We ran GGA-PBE on pyrite-type RuTe₂ and found that its lattice parameter a is 6.461 Å, its crystal density is 8.775 g/cc and its average distance from each atom to its closest neighbor is 2.674 Å. Experiment gives RuTe2 (Pa-3) a = 6.36 Å (C2 (pyrite type)) and a density of 9.066 g/cm³ (pyrite).
When beta′-AgCd is calculated with GGA-PBEsol, the lattice parameter a is 3.307 Å, the crystal density is 10.12 g/cc and the average distance from each atom to its closest neighbor is 2.864 Å. In experiments on it, a = 3.33 Å (β', CsCl type, 298 K).
When rhombohedral Ge₇Si₂Sn (R3m) ((0001) biaxial strain, ε = -1%) is calculated with GGA-PBE, the lattice parameter a is 4.049 Å, the lattice parameter c is 50.48 Å, the crystal density is 4.750 g/cc, the average distance from each atom to its closest neighbor is 2.477 Å, the minimum first-shell distance around Si is 2.433 Å and the maximum distance from Si to its first-shell neighbors is 2.626 Å.
When Ga2AlBAs4 (Pm) (at 6 GPa) is calculated with GGA-PBE, the lattice parameter a is 5.453 Å, the lattice constant b is 3.779 Å, the lattice parameter c is 7.637 Å, the crystal density is 5.032 g/cc, the average distance from each atom to its closest neighbor is 2.250 Å and the minimum first-shell distance around B is 2.074 Å.
When EuTlHfF7 (Cmcm) is calculated with PBE+U, the lattice parameter a is 7.300 Å, the lattice constant b is 11.51 Å and the lattice parameter c is 8.881 Å.
We ran GGA-PBE on orthorhombic AgMo₂Pt (Pmm2) (uniaxial [001] strain of -1%) and found that its lattice parameter a is 2.752 Å, its lattice constant b is 4.571 Å, its lattice parameter c is 5.004 Å, its crystal density is 13.05 g/cc, its average distance from each atom to its closest neighbor is 2.750 Å and its minimum first-shell distance around Pt is 2.752 Å.
We ran GGA-PBEsol on tetragonal CoFe₄Ni₃ (I4/mmm) (uniaxial [001] strain of +3%) and found that its lattice parameter a is 4.902 Å, its lattice parameter c is 7.187 Å, its crystal density is 8.816 g/cc, its average distance from each atom to its closest neighbor is 2.451 Å, its minimum first-shell distance around Ni is 2.451 Å and its maximum distance from Ni to its first-shell neighbors is 2.496 Å.
When trigonal CrMoN₅Nb₃ (P3m1) is calculated with GGA-PBEsol, the lattice parameter a is 2.883 Å, the lattice parameter c is 13.88 Å, the crystal density is 8.253 g/cc, the average distance from each atom to its closest neighbor is 2.154 Å, the minimum first-shell distance around Cr is 2.088 Å and the maximum distance from Cr to its first-shell neighbors is 2.088 Å.
We ran GGA-PBE on GaNaO₆Si₂ clinopyroxene (uniaxial [100] strain of +2.25%) and found that its lattice parameter a is 9.946 Å, its lattice constant b is 8.787 Å, its lattice parameter c is 5.357 Å, its crystal density is 3.674 g/cc, its average distance from each atom to its closest neighbor is 1.744 Å and its minimum first-shell distance around Na is 2.411 Å. When GaNaO6Si2 (clinopyroxene (beta, low-density form), C2/c) is measured, a = 9.544, b = 8.685, c = 5.266 Å (single crystal, 110 K, single-crystal XRD, on the paper's own axes).
We ran GGA-PBE on orthorhombic MnNi₂Zn (Pmmm) and found that its lattice parameter a is 2.789 Å, its lattice constant b is 3.186 Å, its lattice parameter c is 5.488 Å, its crystal density is 8.092 g/cc and its average distance from each atom to its closest neighbor is 2.520 Å.
When orthorhombic Al₂B₂N₃P (Pmm2) (pressure: 1 GPa) is calculated with rev-vdW-DF2, the lattice parameter a is 3.003 Å, the lattice constant b is 6.078 Å, the lattice parameter c is 5.343 Å, the crystal density is 2.530 g/cc, the average distance from each atom to its closest neighbor is 1.605 Å and the minimum first-shell distance around Al is 1.720 Å.
We ran GGA-PBEsol on tetragonal Ba₃O₉Ti₂Zr (P4/mmm) and found that its lattice parameter a is 4.060 Å, its lattice parameter c is 12.08 Å, its crystal density is 6.197 g/cc and its average distance from each atom to its closest neighbor is 2.158 Å.